Computed values

Formula; Symmetry; System; Functional; Remark; Calculated minimum vertical band gap [eV]; expt.
cubic SnSr2; Fm-3m; -; PBEsol; -; 0.417; -
CaPdF6; Fm-3m; +3% biaxial strain in the (111) plane, other dimensions held; HSE06; -; 4.210; -
monoclinic La2C2N4ClF; Pm; -; HISS+SOC; -; 5.396; -
CdZnSeTe; P3m1; -; PBEsol0+SOC; -; 1.260; -
Al2B3N5; I-4m2; +2% biaxial strain in the (100) plane; HSEsol; -; 4.396; -
trigonal Cd2MgO3; P-3m1; -0.75% biaxial strain in the (0001) plane; PBEsol; -; 0.619; -
trigonal PbSiTeO6; P312; on the lattice of PbGeTeO6; HSE06; -; 3.587; -
orthorhombic aluminum vanadate; Cmcm; -; HSE06; -; 4.698; -
rock-salt barium oxide; -; +1% biaxial strain in the (110) plane, other dimensions held; LDA; -; 1.829; unstrained BaO (NaCl type, Fm-3m): smallest direct gap 3.98 eV (single crystal, 2 K, direct gap at X point)
Zr2Pt2GaSb; I-42d; at 1 GPa; LAK; -; 1.430; -
Cs4In4PoTe3; I4mm; -; HSE06; doubtful: the gap is so narrow that the bands may be crossed or inverted; 0.536; -
alpha-VBiPbO5; -; -1.5% uniaxial strain along [001], other dimensions held; r2SCAN+SOC; -; 3.026; -
trigonal ordered Mg0.5Cd0.5S; P3m1; -3% uniaxial strain along [1-100], other dimensions held; HSE06; -; 2.872; -
Mg2SnGeAs4; I-4; on the lattice of Cd2SnGeAs4; HSE06; -; 1.259; -
monoclinic InRbCs2F4; P2/m; -; vdW-DF2; -; 3.677; -
orthorhombic Al3PAsSb; C2221; at 3 GPa; r2SCAN+D3(BJ); -; 1.482; -
orthorhombic Zn3Hg2CdS6; Pmm2; on the lattice of CdHg2Zn3Se6; HSE06; -; 1.445; -
AuSiAs; R3m; +1.5% uniaxial strain along [11-20]; HSE06; -; 1.952; -
gamma-TeO2; P212121; -; AM05; -; 3.222; TeO2 (alpha-TeO2 (paratellurite), P41212): smallest direct gap 3.79 eV (powder, diffuse reflectance spectroscopy)
orthorhombic ordered Mg0.75Hg0.25S0.75Te0.25; Pmm2; -; M08-HX; -; 3.844; -
FeSi-type ruthenium monosilicide; -; -3% biaxial strain in the (111) plane, other dimensions held; HSE06; doubtful; 0.634; unstrained RuSi (P213): band gap 0.31 eV (activated resistivity)
tetragonal sodium zinc arsenate; I-4; +2% uniaxial strain along [100], other dimensions held; HSE06; -; 5.159; -
hexagonal molybdenum disilicide; P6222; on the lattice of CrSi2; MS0; doubtful: the gap is so narrow that the bands may be crossed or inverted; 0.810; -
trigonal IrPbRbH6; P3m1; -; DD-RSH-CAM; -; 3.898; -